Calculated properties

Task: estimate the r2SCAN meta-GGA result for ZnKAs (P-6m2).
Answer: energy of formation -0.60 eV/atom

Q: What does r2SCAN+U give for V3SnO9 (Cc)?
A: The energy of formation is -2.19 eV/atom.

Task: estimate the r2SCAN meta-GGA result for Pd6TiCa (P4/mmm).
Answer: density 9.47 g/cm³, energy above competing phases 16 meV/atom, cohesive energy 4.52 eV/atom and states at Fermi level 0.61 per eV per atom

Task: estimate the strained cells' levels (r2SCAN, without spin-orbit coupling) result for MgAg2GeSe4 (I-4).
Answer: holes' deformation potential 1.7 eV

Q: What does r2SCAN meta-GGA give for Ti8CN7 (Fm-3m)?
A: The volume is 9.6 Å³/atom.

Q: What does r2SCAN+rVV10 give for the BeCd3Se4 (331) surface (P-43m)?
A: The surface energy is 0.63 J/m2.

Task: estimate the HSE06 hybrid DFT result for Ti2Mg3O7 (Cmc21).
Answer: theoretical band gap 4.62 eV

Q: What does HSE06 hybrid DFT give for Bi5Ba3O12 (Ia-3d)?
A: The theoretical band gap is 0.00 eV.

Task: estimate the a calculation of effective masses (r2SCAN on HSE06's structure, without spin-orbit coupling) result for TaZrO4 (C2/m) (remark: or more).
Answer: holes' least distance to the next band, among the states near their edge 3.00 eV, hole mass in the heaviest direction 50 mₑ and holes' distance to the next band at their edge 3.00 eV

Task: estimate the HSE06 hybrid DFT result for Cu2O (Pn-3m).
Answer: theoretical band gap 2.03 eV
In experiments on it, the band gap is 2.17 eV (cuprite).

Q: What does derived from the Bethe-Salpeter equation (on r2SCAN's bands, from G0W0's gap), with any spin-orbit correction give for TiK2Si3O9 (R3)?
A: The photon energy of the first bright exciton, with its try's spin-orbit shift is 4.62 eV.

Q: What does a photodiode's simulation (drift-diffusion, with HSE06's gap and AMSET on r2SCAN's bands) give for HgAg2O2 (P43212)?
A: The photodiode bandwidth is 1.74 GHz, the bandwidth-efficiency product is 1.74 GHz, the saturation current density is 65.7 A/cm² and the quantum efficiency at 248 nm is 100 %.